Simulation summary

## SrAu2GeS2Se2 (P2_12_12)
mBEEF results
remark: doubtful: it includes the strain energy of another functional's geometry
formation energy: -0.77 eV/atom

## HfAl4C5 (R-3m)
DFT (r2SCAN) results
formation energy: 0.13 eV/atom

## TiTa2SnSe8 (P2/m)
rev-vdW-DF2 results
formation energy: -0.76 eV/atom

## VAl2Fe (Cccm)
SevenNet-0 (machine-learned potential) results
remark: doubtful: it relaxed to a cell whose proportions differ from the given one's by over 8%
formation energy: -0.23 eV/atom

## Hf2ZrGeO8 (P-42m)
DFT (r2SCAN) results
formation energy: -3.38 eV/atom

## Fe13CoIr2 (P4/mmm)
vdW-DF2 results
remark: doubtful: it includes the strain energy of another functional's geometry
formation energy: 0.06 eV/atom

## MoIr (Pm-3m)
DFT (PBEsol) results
formation energy: 0.34 eV/atom

## Hf3Mn2Pd (P4/mmm)
BEEF-vdW results
remark: doubtful: it includes the strain energy of another functional's geometry
formation energy: -0.38 eV/atom

## Ca4ZnCd (P4/nmm)
PET-MAD-S 1.6 (machine-learned potential) results
formation energy: -0.20 eV/atom

## Tl2HgSnS4 (C2)
MACE-MPA-0 (machine-learned potential) results
formation energy: -0.34 eV/atom

## Co4PtFe (Pmm2)
LAK results
remark: doubtful: it includes the strain energy of another functional's geometry
formation energy: -0.06 eV/atom

## SnGeP2 (I-42d)
SevenNet-l3i5 (machine-learned potential) results
remark: doubtful: it relaxed to a cell whose proportions differ from the given one's by over 8%
formation energy: 0.11 eV/atom

## Ti6NiBi2 (P-62m)
DFT (PBEsol) results
formation energy: -0.26 eV/atom

## NaCuSe (P6_3/mmc)
DFT (PBEsol) results
formation energy: -0.60 eV/atom

## YSc2GaC (P4/mmm)
LAK results
remark: doubtful: it includes the strain energy of another functional's geometry
formation energy: -0.67 eV/atom

## HgPb4Se5 (R-3m)
TPSS results
remark: doubtful: it includes the strain energy of another functional's geometry
formation energy: -0.49 eV/atom

## TaAl2 (Fddd)
RPA@r²SCAN results
formation energy: -0.11 eV/atom

## ZnCdO4 (P2_1/c)
PBEsol+D3(BJ) results
remark: doubtful: it includes the strain energy of another functional's geometry
formation energy: -0.67 eV/atom

## ZrTeSe (P1), P1 ordered phase, 54% dissimilar pairs
DFT (r2SCAN) results
remark: doubtful: it includes the strain energy of another functional's geometry
formation energy: -1.13 eV/atom

## Pb2TaO4 (I4/mmm)
SCAN+rVV10 results
formation energy: -1.92 eV/atom

## IrGa (Pnma)
MS0 results
formation energy: -0.29 eV/atom
lab value: IrGa (Pm-3m): formation enthalpy = -0.449 eV per atom (give or take 0.019, by direct synthesis calorimetry)

## InGa3PBi3 (Pmm2)
DFT (r2SCAN) results
formation energy: -0.07 eV/atom

## HfRhCoGa (F-43m)
AM05 results
remark: doubtful: it includes the strain energy of another functional's geometry
formation energy: -0.69 eV/atom

## PbMg2ZnTe4 (Pmm2)
AM05 results
formation energy: -0.52 eV/atom